First-principles data

PBEsol gives BaLaLi10 [Pmmm, No. 47] a density of states within about 0.4 eV of the Fermi level of 0.870 states/eV per atom.
GW (G₀W₀@PBE) gives KNbO3 [Pm-3m] (-1.2% uniaxial strain along [111]) a theoretical band gap of 2.34 eV.
PBE gives cubic perovskite strontium titanate a bulk modulus of 169 GPa. In the lab, it shows a bulk modulus of 174.1 GPa (adiabatic).
GFN1-xTB (tight binding) predicts that CoNiSi4 [P4/mmm, No. 123] (+1% isotropic strain within the (001) plane) has a volume of 14.2 Å³ per atom.
SevenNet-0 (machine-learned potential) gives brookite titanium dioxide (+1.5% isotropic strain within the (100) plane) a lowest optical phonon at the zone centre (negative if imaginary) of 93.42 cm⁻¹.
PET-OMat-S (machine-learned potential) gives YInGaP3 [C2/m, No. 12] (remark: without LO-TO splitting) a highest zone-center phonon frequency of 319 cm⁻¹.
r²SCAN gives Mg6LuSc [P-6m2, No. 187] (+3.6% [11-20]/[0001] shear strain) a density of states within about 0.2 eV of the Fermi level of 0.797 states/eV per atom.
PBEsol+D3(BJ) gives GaBP2 [P-4m2] a volume of 15.1 Å³ per atom.
r²SCAN predicts that a sheet of BiSb3Se3Te3 (remark: doubtful) has an electron affinity of 4.58 eV.
r²SCAN gives diamond (carbon) (under biaxial strain of -1.5% in the (001) plane, other dimensions fixed) a mean electron effective mass of 0.38 electron masses. In experiments on unstrained C (diamond, Fd-3m), the electron mass is 0.386 m_e (single crystal, conductivity, time-resolved cyclotron resonance).
PBE gives Pt2Pd4GeSi2 [Amm2, No. 38] a density of states within about 0.2 eV of the Fermi level of 0.216 states/eV per atom.
PBE gives InPS4 [I-4, No. 82] (+2% [100] uniaxial strain) a volume of 26.4 Å³ per atom. As measured, unstrained InPS4 (I-4) has a volume of 23.87 Å³/atom (diffraction).
PBE+D3(BJ) predicts that Cd6S5Se [P3m1, No. 156] has a volume of 25.8 Å³ per atom.
rigid-ion Morse (force field) predicts that Sr2CaTi3O9 [Cmmm] (+1% uniaxial strain along [010]) has an energy relative to the unstrained cell of 0.925 meV/atom and a uniaxial stress, positive in tension of 2.513 GPa.
PBE+D3(BJ) predicts that NbW3S2Se6 [Cm] has a lattice constant a of 25.68 Å, a lattice constant b of 3.284 Å, a lattice constant c of 5.685 Å, a density of 8.391 g/cm³, a mean distance to the nearest neighbour of 2.480 Å and a β of the conventional cell of 102.6 °.
PBE+D2 gives TiSiC2 [P3m1] (+1.5% biaxial strain in the (0001) plane, other dimensions held) (remark: doubtful) a mean electron effective mass of 0.31 electron masses.
HSE06 predicts that barium hexafluorogermanate [R-3m, No. 166] has a theoretical smallest direct gap of 7.935 eV.
HSE06 gives a freestanding sheet of H2MnO2 (biaxially strained in plane by +2%) a net magnetic moment of 1.00 μB per atom.
PBEsol predicts that NbTi5C2N2 [C2] has a volume of 11.5 Å³ per atom.
r²SCAN gives Sc2TiNbAg4 [Pmm2, No. 25] a theoretical band gap of 0.00 eV.
r²SCAN gives CrMnPt2Cd2 [Pm, No. 6] (remark: doubtful: it includes the strain energy of another functional's geometry) a formation energy of -0.17 eV per atom.
PBE+U predicts that BaCdCr4O8 [Imm2, No. 44] has a largest spin moment on one atom of 2.940 μB.
GW (G₀W₀@PBE) gives PbSiC2 [P3m1, No. 156] a theoretical smallest direct gap of 0.936 eV.
PBEsol gives hcp titanium (at 4 GPa) a change in volume of -3.139 %.